trigonal Si2SeCTe5 (space group P3m1, #156), under an applied pressure of 2 GPa
functional: rev-vdW-DF2
length of lattice vector a: 3.908 Å
c-axis lattice parameter: 16.01 Å
calculated density: 6.160 g/cm3
average nearest-neighbor distance: 2.707 Å

tetragonal Mn3AgN (space group P-4m2, #115), -1% biaxial strain parallel to (001)
functional: PBE
length of lattice vector a: 3.965 Å
c-axis lattice parameter: 3.906 Å
calculated density: 7.751 g/cm3
average nearest-neighbor distance: 2.121 Å
shortest center-to-vertex distance in the Mn coordination polyhedron: 1.953 Å
longest center-to-vertex distance in the Mn coordination polyhedron: 1.984 Å

orthorhombic Ge3Si5 (space group Amm2, #38), +1.5% biaxial strain parallel to (001)
functional: r2SCAN
length of lattice vector a: 3.963 Å
lattice parameter b: 7.919 Å
c-axis lattice parameter: 10.90 Å
calculated density: 3.477 g/cm3
average nearest-neighbor distance: 2.392 Å
shortest center-to-vertex distance in the Ge coordination polyhedron: 2.403 Å

trigonal W2Mo2S5Se3 (space group P3m1, #156)
functional: PBE+D3(BJ)
length of lattice vector a: 3.196 Å
c-axis lattice parameter: 24.74 Å
calculated density: 7.260 g/cm3
average nearest-neighbor distance: 2.447 Å

PrIrCoP2 (space group P3221)
functional: PBE
length of lattice vector a: 6.507 Å
c-axis lattice parameter: 7.047 Å

Ni2TiVO6 (space group R3)
functional: PBE+U
length of lattice vector a: 5.067 Å
c-axis lattice parameter: 13.89 Å

CdSnS2 (space group P4mm), at 0.5 GPa
functional: rev-vdW-DF2
length of lattice vector a: 5.016 Å
c-axis lattice parameter: 3.796 Å
calculated density: 5.133 g/cm3
average nearest-neighbor distance: 2.643 Å
shortest center-to-vertex distance in the Sn coordination polyhedron: 2.814 Å
longest center-to-vertex distance in the Sn coordination polyhedron: 2.814 Å

Te6O11Br2 (space group Cmcm)
functional: r2SCAN
length of lattice vector a: 11.99 Å
lattice parameter b: 6.954 Å
c-axis lattice parameter: 15.69 Å
calculated density: 5.594 g/cm3
average nearest-neighbor distance: 2.036 Å
shortest center-to-vertex distance in the O coordination polyhedron: 1.901 Å
expt.: a = 11.816, b = 6.88, c = 15.823 Å (diffraction, on the paper's own axes)

monoclinic WMoSSe3 (space group Cm, #8)
functional: PBE+D3(BJ)
length of lattice vector a: 12.70 Å
lattice parameter b: 3.251 Å
c-axis lattice parameter: 5.629 Å
calculated density: 7.928 g/cm3
average nearest-neighbor distance: 2.468 Å
β (conventional cell): 98.31 °

W3MoO12 (space group P4), +0.75% biaxial strain in the (001) plane
functional: PBE
length of lattice vector a: 5.331 Å
calculated density: 6.055 g/cm3
average nearest-neighbor distance: 1.824 Å
shortest center-to-vertex distance in the Mo coordination polyhedron: 1.723 Å
longest center-to-vertex distance in the Mo coordination polyhedron: 1.907 Å
lattice strain perpendicular to the (001) planes: -0.265 %

orthorhombic Fe6CoNi (space group Amm2, #38), +1% biaxial strain parallel to (001)
functional: PBEsol
length of lattice vector a: 2.838 Å
lattice parameter b: 7.994 Å
c-axis lattice parameter: 7.856 Å
calculated density: 8.436 g/cm3
average nearest-neighbor distance: 2.406 Å
shortest center-to-vertex distance in the Ni coordination polyhedron: 2.412 Å

monoclinic InGaAl2O6 (space group Cm, #8), +0.5% biaxial strain parallel to (001)
functional: LDA
length of lattice vector a: 11.42 Å
lattice parameter b: 2.999 Å
c-axis lattice parameter: 6.152 Å
calculated density: 5.467 g/cm3
average nearest-neighbor distance: 1.868 Å
shortest center-to-vertex distance in the O coordination polyhedron: 1.743 Å